Calculated properties

Pt2NiAl3 (R3m)
functional: DFT (PBEsol)
volume: 16.3 Å³ per atom

SmAgPb (P63mc)
functional: TM
magnetic moment per atom: 1.91 μ_B/atom

PtO2F (C2221)
functional: HSE03+SOC
remark: doubtful: it relaxed to a cell whose proportions differ from the given one's by over 8%
DOS near EF (about ±0.2 eV): 0.262 states/eV per atom

tetragonal Pt₈Ti (No. 139)
functional: r²SCAN-L
DOS near EF (about ±0.2 eV): 0.955 states/eV per atom

monoclinic Hg₂PtPd₂O₈ (No. 12)
functional: DFT (PBEsol)
median energy of optical transitions: 3.226 eV
reciprocal of the direction-averaged inverse hole effective mass: 3.432 m_0

δ-AlK₃F₆, starting from the Immm structure
functional: HSE06 hybrid DFT
D_calc: 2.676 g cm⁻³
average nearest-neighbour interatomic distance: 2.133 angstrom
lattice parameter a: 8.622 angstrom
shortest interatomic distance involving Al: 1.813 angstrom

tetragonal Pb₂FeLiO₆ (No. 87)
functional: rMS-RPBEl
DOS near EF (about ±0.2 eV): 0.312 states/eV per atom
DOS spin polarization near EF: -7.11 %
largest local magnetic moment (spin contribution): 1.917 Bohr magnetons

tetragonal CuFe₂Hf₃ (No. 123)
functional: MACE-MPA-0 (machine-learned potential)
C44: 53.81 GPa
Poisson's ratio (Hill): 0.308
longitudinal sound velocity vl (polycrystalline): 4.161 km/s
vt (polycrystal): 2.193 km/s
elastic-constant Debye temperature TD: 289.8 K

monoclinic AgYTe₂ (No. 12)
functional: LAK
reciprocal of the direction-averaged inverse hole effective mass: 0.344 m_0

L12 Cu₃Au
functional: DFT (PBEsol)
bulk elastic modulus: 168 GPa
experiment: bulk modulus 152 GPa

monoclinic VHfSe₄ (No. 11), ferromagnetic
functional: r²SCAN+D3(BJ)
magnetic moment per atom: 0.19 μ_B/atom

LuCuMgAs2 (P3m1)
functional: r2SCAN meta-GGA
reciprocal of the direction-averaged inverse hole effective mass: 0.223 m_0

tetragonal Zn₂MnSrBaAs₂O₂ (No. 107)
functional: r2SCAN meta-GGA
DOS near EF (about ±0.2 eV): 0.058 states/eV per atom
DOS spin polarization near EF: 38.35 %
largest local magnetic moment (spin contribution): 4.345 Bohr magnetons

monoclinic Ni₈Pt₂Co (No. 12)
functional: HISS
magnetic moment per atom: 0.86 μ_B/atom

SrCaNi4F12 (C2/m), +2% biaxial strain in the (001) plane
functional: HSE06 hybrid DFT
lattice parameter a: 11.66 angstrom
b lattice parameter: 9.287 angstrom
c-axis length: 5.167 angstrom
D_calc: 3.967 g cm⁻³
average nearest-neighbour interatomic distance: 2.050 angstrom
minimum first-shell coordination distance d_min of F: 1.998 angstrom

tetragonal Li₂SrS₂ (No. 141)
functional: revPBE0
theoretical electronic band gap: 4.80 eV